Simulation summary

Q: What does r2SCAN+rVV10 give for the (101) facet of strontium manganese sulfide SrMnS2 in No. 62?
A: The ionization potential is 4.8 eV.

Q: What does hybrid DFT (HSE06) give for Ba3SrMg2Si4O14 in No. 8?
A: The calculated energy gap is 6.3 eV.

Task: estimate the DD-RSH-CAM with spin-orbit coupling result for CuBS2 in I-42d.
Answer: calculated energy gap 3.1 eV
When it is measured, the band gap is 3.61 eV (powder, UV-Vis diffuse reflectance).

Q: What does isotropic Eliashberg theory in r2SCAN give for the yttrium scandium sulfide YScS2 in No. 166?
A: The T_c (isotropic Migdal–Eliashberg) is 6.2 K.